| crystal | symmetry | observed | theory | formation energy [eV/atom] |
|---|---|---|---|---|
| monoclinic Sm2O3 | - | formation enthalpy = -433.9 kcal/mol (monoclinic, 298.15 K) | rev-vdW-DF2 | -3.59 |
| RbY(TeO3)2 | Pnma | - | BEEF-vdW | -1.94 |
| AlB2-type TaB2 | P6/mmm | formation enthalpy = -209.3 kJ/mol (298 K) | revTPSS | -0.74 |
| cubic RuSe2 | - | formation enthalpy = -175.3 kJ/mol (298 K) | DFT-HSE06 | -0.66 |
| CsCl-type ScIr | - | formation enthalpy = -180 kJ/mol (give or take 0.031, by direct synthesis calorimetry) | DFT-PBEsol | -1.01 |
| BaHgSe2 | Pmc2_1 | - | HSEsol | -1.35 |
| cubic Rb2SnBr6 | - | - | optB88-vdW | -1.27 |
| fergusonite LaNbO4 | - | - | PBE+D3 | -3.18 |